Nd4Re2O11 (P42/n): theory against experiment

Volume. Calculations give 13.37 Å³/atom with r2SCAN. Measurements give 13.23 Å³/atom (diffraction).